Simulation summary

[r²SCAN] KGaO₂ (potassium metagallate) (P6₃/mmc, hexagonal), lattice fixed to that of KScO₂: calculated smallest direct gap = 2.971 eV
[GGA-PBEsol] Ta₂Pd (P4/nmm, tetragonal): elastic constant C33 = 289.4 GPa, elastic constant C44 = 93.73 GPa, Poisson's ratio (Hill average) = 0.345, longitudinal speed of sound in a polycrystal = 4.505 km/s, transverse speed of sound in a polycrystal = 2.191 km/s, elastic Debye temperature = 287.3 K
[LDA] In₂Ga₄As₃Sb₃ (P3m1, trigonal): volume = 26.7 Å³ per atom
[r2SCAN+rVV10] Ru₂NiCu (R3̄m, rhombohedral) (remark: doubtful: it includes the strain energy of another functional's geometry): formation energy = 0.25 eV per atom
[GGA-PBEsol] Zr₄RuRh (P4/mmm, tetragonal): volume = 18.5 Å³ per atom
[HSE] Mg₃Pt₂In (P4/mmm, tetragonal): volume = 17.7 Å³ per atom
[r²SCAN] MgZn₂Se₃ (P6₃mc, hexagonal): hole mass (harmonic mean over directions) = 0.392 m_e
[r2SCAN+D4+SOC] MgHgZnCdTe₄ (Cm, monoclinic), biaxial ε∥ = -2%, (010) plane: volume = 32.1 Å³ per atom
[r²SCAN] InAl₂N₃ (P3m1, trigonal): lowest optical phonon at the zone centre (negative if imaginary) = 112.0 cm⁻¹, mean lattice thermal conductivity at 300 K = 82.39 W/(m K), lattice thermal conductivity across the c axis at 300 K = 101.5 W/(m K), lattice thermal conductivity along the c axis at 300 K = 44.15 W/(m K), mean lattice thermal conductivity at 300 K with a single isotope of each element = 82.90 W/(m K)
[BLYP] PdPt3Ag (C2/c) (remark: doubtful: it includes the strain energy of another functional's geometry): formation energy = 0.08 eV per atom
[HSE] Ti2Co2Cu (Immm): formation energy = 0.10 eV per atom
[GGA-PBEsol] tetragonal scheelite lutetium niobate, biaxial ε∥ = -0.5%, (001) plane: static dielectric constant = 23.5 [lab value: unstrained LuNbO4 (C2/c): static permittivity 17.4 (ceramic, microwave frequency (GHz))]
[GW (G₀W₀@HSE06)] CsLiMgTe₂ (I4̄m2, tetragonal): calculated smallest direct gap = 4.203 eV
[LDA] LaNbO₄ (lanthanum niobate) (Cmc2₁, orthorhombic): volume = 13.3 Å³ per atom [lab value: LaNbO4 (C2/c): volume 13.85 Å³/atom (diffraction)]
[WC] WTaAl₁₀ (P312, trigonal): density of states within about 0.4 eV of the Fermi level = 0.394 states/eV per atom
[LDA] Cu (Im-3m): calculated band gap = 0.00 eV [lab value: Cu (Fm-3m): band gap 0 eV (a metal, no gap)]
[r2SCAN+rVV10] Ba3PdO4 (I4/mmm): calculated band gap = 2.46 eV
[LDA] MnAu5 (Cmmm), on the lattice of MnPd5: net magnetic moment = 0.67 μB per atom
[HSE] MoCo (Pmma, orthorhombic): density of states within about 0.2 eV of the Fermi level = 0.637 states/eV per atom, mean Fermi velocity = 5.361 10⁵ m/s
[LAK] Cu₂MgGeSe₄ (I4̄2m, tetragonal), lattice fixed to that of Cu₂CdGeSe₄: calculated smallest direct gap = 0.657 eV
[r²SCAN] ZnO (zinc oxide), uniaxially strained by +2% along [112̄0], zero transverse strain: energy relative to the unstrained cell = 3.048 meV/atom, uniaxial stress, positive in tension = 4.105 GPa
[GGA-PBEsol] NaGa₄ (I4/mmm, tetragonal): resistivity from phonons at 300 K (in the basal plane) = 10.05 μΩ cm, resistivity from phonons at 300 K (along c) = 43.16 μΩ cm, electron-phonon coupling constant λ = 0.381, electrons' mean free path at 300 K = 13.60 nm
[MACE-MPA-0 (machine-learned potential)] CsKNb₂O₆ (R3m, rhombohedral): lowest optical phonon at the zone centre (negative if imaginary) = 129.7 cm⁻¹
[HSE] Cu₁₀InSn (C2/m, monoclinic), ε_biax = -2.4% in the (010) plane, all other strains zero: calculated band gap = 0.00 eV